rev-vdW-DF2 gives a sheet of AgHS in Aem2, No. 39 (4 ML) an electron band mass of 0.72 m_e.
mTASK gives As substituting for S (site 4 of 5) in Hf2Sn2S5Se3 in P3m1 (1 in 15) (remark: doubtful) a total spin moment per cell of 1 μB and a maximum local spin moment of 0.160 μB.
SG4 gives In at the Sn position (next to 3 Ge and 1 Sn) in Sn3Ge3Si2 in Pm, No. 6 (1/12 substitution) an electronic density of states near the Fermi level (within about 0.4 eV) of 0.144 states/eV per atom.
PBEsol predicts that a (10-10) film of Ti6NiAs2 (about 12 Å thick, orientation given in the ordered crystal's axes, with hafnium in place of the outermost titanium) (remark: doubtful) has a vacuum work function of 3.85 eV.
r²SCAN gives P substituting for S (next to 3 Cd and 1 Zn) in Cd2HgZnS4 in Pm (25% P) a lattice parameter a of 6.799 Å, a b of 3.894 Å, a unit cell dimension c of 7.206 Å, an average nearest-neighbor distance at the 4-coordinate dopant site of 2.494 Å and an atomic volume change ΔΩ/Ω0 of -0.459 %.
PBEsol gives the (010) surface of Ge5Si3C2 in Imm2 (7.3 Å film) an electronic density of states near the Fermi level (within about 0.2 eV) of 0.230 states/eV per atom.
HSE06 predicts that CsK2CoO2 in I4/mmm, No. 139 has a computed largest energy gap near the Fermi level of 2.533 eV, a computed energy gap between occupied and unoccupied states of 2.533 eV and a maximum local spin moment of 1.921 μB.
LDA gives Fe substituting for In in rock-salt InP in Fm-3m (6.25% Fe) an electronic density of states near the Fermi level (within about 0.4 eV) of 0.506 states/eV per atom.
PBEsol predicts that Sc substituting for As in Cu3AsS4 in P-43m (1 in 4) has an energy of substitution of -3.70 eV.
PBEsol gives Mo at the Ga position in Ga2S2Te in I41md, No. 109 (1/16 substitution) (remark: doubtful: the run may have ended in a false, metastable or unconverged electronic or spin state) a total spin moment per cell of 1 μB and a maximum local spin moment of 0.587 μB.
DD-r2SCANH gives Pd substituting for V in zircon-type ScVO4 in I41/amd (1 in 8) a computed energy gap between occupied and unoccupied states of 2.567 eV, a total spin moment per cell of 1 μB and a maximum local spin moment of 0.253 μB.
r²SCAN gives Fe at the Zr position (12-fold site) in Zr5Te4 in I4/m, No. 87 (1/15 substitution) a lattice parameter a of 10.79 Å, a unit cell dimension c of 3.875 Å, an average nearest-neighbor distance at the 12-coordinate dopant site of 3.088 Å and an atomic volume change ΔΩ/Ω0 of -1.463 %.
r²SCAN gives Pb6Sn2Te5S3 in Cm, No. 8 an E_f of -0.47 eV/atom.
r2SCAN+D3(BJ)-ATM gives neutral antisite Si on the Ge sublattice in SnGe4SiN8 in I-4, No. 82 (28-atom supercell, referenced to the pure elements) an E_f of -2.44 eV.
Measurements on undoped CaO (Fm-3m) find a band gap of 7.0 eV. TASK predicts that Pd at the Ca position in lime (CaO) (1/16 substitution) has a computed largest energy gap near the Fermi level of 2.914 eV and a computed energy gap between occupied and unoccupied states of 1.348 eV.
HSE12s predicts that a (001) film of NbGe (~10 Å thick, outermost Nb replaced by Ti) has an electronic density of states near the Fermi level (within about 0.2 eV) of 0.419 states/eV per atom.